NaBa3Nd3Si6O20 in Ama2 by DFT (r2SCAN) => K_0 92 GPa
Ba5Au4In in P4/mmm by DFT (r2SCAN) => K_0 33 GPa
Sr2MnZn2As2O2 in I4/mmm by DFT (r2SCAN) => K_0 73 GPa
Mg6PtCu5 in Cmmm by DFT (r2SCAN) => K_0 84 GPa
Y5Mg4Al in P4/mmm by DFT (r2SCAN) => K_0 48 GPa
Li2TlGaSe4 in I-4 by r²SCAN+rVV10 => K_0 37 GPa
La5ZnGa2 in I4/mcm by DFT (r2SCAN) => K_0 39 GPa
BaAu2Ga6 in P4/mmm by DFT (r2SCAN) => K_0 66 GPa
CaFe2O4-type BaLa2O4 by DFT (r2SCAN) => K_0 88 GPa
TaV3C in Pnma by DFT (r2SCAN) => K_0 247 GPa
PtSi3As2 in P1 by DFT (r2SCAN) => K_0 117 GPa
Ti4Cu3Au in P4mm by DFT (r2SCAN) => K_0 149 GPa
BaCaSnSb2 in Cmc21 by r²SCAN+rVV10 => K_0 32 GPa
mercury tungstate in C2/c by DFT (r2SCAN) => K_0 80 GPa [measured: bulk modulus = 72.7 GPa (powder, high-pressure X-ray diffraction to 16 GPa)]
MgAlCrO4 spinel in Imma by r²SCAN+U => K_0 193 GPa
Co2RhSe4 in P-1 by DFT (r2SCAN) => K_0 89 GPa
Ba6TeS5 in C2/m by r²SCAN+rVV10 => K_0 43 GPa
dinickel silicide in Pmmn by DFT (r2SCAN) => K_0 213 GPa [measured: Ni2Si (orthorhombic Pbnm, Pnma): bulk modulus = 147 GPa (x-ray diffraction)]
Mn2TaAl in Fm-3m by DFT (r2SCAN) => K_0 112 GPa
V2MoMnB4 in Pmm2 by DFT (r2SCAN) => K_0 268 GPa
SrLa2Ni4Ga2 in C2/m by DFT (r2SCAN) => K_0 78 GPa
LaNiZn3 in Cmcm by DFT (r2SCAN) => K_0 81 GPa
Ba2InMoO6 in I4/mmm by r²SCAN+U => K_0 155 GPa
Ca2FeVO6 in P21/c by r²SCAN+U => K_0 183 GPa
Sr2Ir4GaGe3 in P-4m2 by DFT (r2SCAN) => K_0 136 GPa
LaNiAl4Ge2 in R-3m by DFT (r2SCAN) => K_0 90 GPa
La2Co2Sn2C in C2/m by DFT (r2SCAN) => K_0 86 GPa
CaPtGeSi2 in I4mm by DFT (r2SCAN) => K_0 104 GPa
Mo2FeB2 in P4/mbm by DFT (r2SCAN) => K_0 288 GPa
Cu2NiS3 in Cc by DFT (r2SCAN) => K_0 90 GPa
ScHfPd2Al4 in Amm2 by DFT (r2SCAN) => K_0 129 GPa
Sr4Pt3Cu in Pmm2 by DFT (r2SCAN) => K_0 49 GPa